{"compound": "PdCsO6I", "space_group": "P312, #149", "method": "GGA-PBEsol", "remark": "doubtful", "hole conductivity effective mass (directional harmonic mean) [m₀]": 5.151}
{"compound": "BiAg3S4", "space_group": "I-42m, #121", "method": "r²SCAN", "lowest zone-center optical phonon frequency (negative if imaginary) [cm-1]": 31.85}
{"compound": "MgCdGe2P4", "space_group": "I-4", "method": "PET-OMat-S+D3(BJ) (machine-learned potential)", "polycrystalline shear modulus in the Voigt-Reuss-Hill approximation [GPa]": 34.19, "E_Hill [GPa]": 88.31, "elastic stiffness coefficient c11 [GPa]": 106.5, "elastic stiffness coefficient c12 [GPa]": 55.05, "elastic stiffness coefficient c13 [GPa]": 56.26, "elastic stiffness coefficient c33 [GPa]": 89.49}
{"compound": "Zn2Sn3SeSTe3", "space_group": "Cm, #8", "method": "PET-MAD-S 1.6 (machine-learned potential)", "mean atomic volume [Å³ per atom]": 30.9}
{"compound": "GaLa3", "space_group": "I4/mmm, #139", "method": "BEEF-vdW", "mean atomic volume [Å³ per atom]": 30.5}
{"compound": "Sr2FrF5", "space_group": "I4/mmm, #139", "method": "r2SCAN+SOC", "formation energy from the elements [eV/atom]": -3.72}
{"compound": "NiFe2Mo", "space_group": "P4/mmm, #123", "system": "under an applied pressure of 2.5 GPa", "method": "GGA-PBEsol", "mean atomic volume [Å³ per atom]": 11.3}
{"compound": "MgRb2SiTe4", "space_group": "I-42m, #121", "method": "r²SCAN", "mean atomic volume [Å³ per atom]": 35.5}
{"compound": "Sr2AuP", "space_group": "Fm-3m", "method": "r2SCAN+D3(BJ)", "hole conductivity effective mass (directional harmonic mean) [m₀]": 0.179}
{"compound": "Zn5BeSSe5", "space_group": "Pm, #6", "system": "under an applied pressure of 1 GPa", "method": "GGA-PBEsol", "computed Eg^dir [eV]": 1.622}
{"compound": "tungstenite (tungsten(IV) sulfide)", "space_group": "P6_3/mmc, #194", "system": "[11-20] axis strained uniaxially by +0.75%", "method": "DFT-LDA", "mean atomic volume [Å³ per atom]": 17.2, "lab value": "unstrained WS2 (P63/mmc): volume = 17.68 Å³/atom (diffraction)"}
{"compound": "VHfCa2Sb4", "space_group": "P2/m, #10", "system": "lattice fixed to that of Ca2HfZrSb4", "method": "MACE-MPA-0 (machine-learned potential)", "remark": "without LO-TO splitting", "highest phonon wavenumber at q = 0 (without LO–TO splitting) [cm-1]": 175}